Ba3BPO7 (P63mc): theory against experiment

Lattice constant a. Experiment gives 5.49 Å. Calculations give 5.521 Å with DFT-r2SCAN.

Density. Experiment gives 4.883 g/cm³ (hexagonal, calculated from X-ray cell). Calculations give 4.83 g/cm³ with DFT-r2SCAN.

Lattice constant c. Experiment gives 14.755 Å. Calculations give 14.7 Å with DFT-r2SCAN.